According to PBE, a 2D form of Sb4SeTe5 (biaxially strained in plane by +0.5%) has an electron affinity of 4.51 eV.
At the LDA level, Bi2Te3 (space group R-3m) (-1.5% biaxial strain in the (0001) plane) shows a calculated Eg of 0.25 eV. Measurements on unstrained Bi2Te3 (R-3m) find a band gap of 0.15 eV (300 K).
At the LDA level, Al3Ga3N4Sb2 (space group P3m1, no. 156) (external pressure of 8 GPa) shows an electronic DOS in a window of about ±0.4 eV centered on the Fermi energy of 0.217 states/eV per atom.
At the PBEsol level, Co4HfSi4Zr (space group Cmmm, no. 65) shows a formation enthalpy of -0.87 eV/atom.
At the MACE-MPA-0 (machine-learned potential) level, Pb2P2O7 (space group P21/c) (+4.5% biaxial strain in the (001) plane) shows a cell volume per atom of 18.3 Å³/atom. Measurements on unstrained Pb2P2O7 (P-1) find a volume of 13.86 Å³/atom (diffraction).
At the PBE+D3(BJ) level, Au2S4W (space group P-42m, no. 111) (+1.5% [110] uniaxial strain) shows a lattice constant a of 5.729 angstrom, a lattice parameter c of 5.143 angstrom, a calculated density of 6.948 g/cm3, a mean distance to the closest neighbouring atom of 2.328 angstrom, a shortest W–neighbor distance in the first coordination shell of 2.270 angstrom and a largest W–ligand distance in the first coordination shell of 2.271 angstrom.
According to MS2, magnesium tin nitride (MgSnN2) (space group P3m1, no. 156) (external pressure of 12 GPa) has a cell volume per atom of 12.9 Å³/atom.
According to PBEsol, O4TiV (space group P21/m, no. 11) has a formation enthalpy of -2.74 eV/atom.
At the PBEsol level, Ge2O6Sn (space group C2/c, no. 15) (+1% (001) biaxial strain) shows a total energy per atom referenced to zero strain of 1.311 meV per atom and an avg. in-plane stress (+ = tension) of 1.546 GPa.
According to HSE06@PBE, SnSi5C6 (space group P3m1) (-2.4% biaxial strain in the (0001) plane) has a calculated smallest direct gap of 3.051 eV.
According to GW (G0W0 from PBEsol), C2SiTi (space group P63mc, no. 186) (-1% (0001) biaxial strain) has a calculated smallest direct gap of 1.397 eV.
According to PET-OMat-S (machine-learned potential), Al4AsP2Sb (space group R3m, no. 160) has a min. optical phonon freq. at Γ (imag. as negative) of 48.72 cm-1.
At the PBEsol level, Nb4CN3 (space group Imm2) (+1.2% uniaxial strain along [010]) shows a lattice constant a of 2.951 angstrom, a unit cell dimension b of 11.52 angstrom, a lattice parameter c of 5.108 angstrom, a calculated density of 8.138 g/cm3, a mean distance to the closest neighbouring atom of 2.227 angstrom and a shortest C–neighbor distance in the first coordination shell of 2.224 angstrom.
At the SevenNet-l3i5 (machine-learned potential) level, As2Ga7P4Sb (space group Cm, no. 8) shows a min. optical phonon freq. at Γ (imag. as negative) of 56.81 cm-1.
According to MACE-MPA-0+D3(BJ) (machine-learned potential), InP2Tl (space group R3m, no. 160) (-2% (11-20) biaxial strain) (remark: without LO-TO splitting) has a maximum zone-center phonon frequency (no LO-TO splitting) of 327 cm-1.
At the PBE level, Se3TeZn4 (space group Cm, no. 8) shows a cell volume per atom of 25.3 Å³/atom.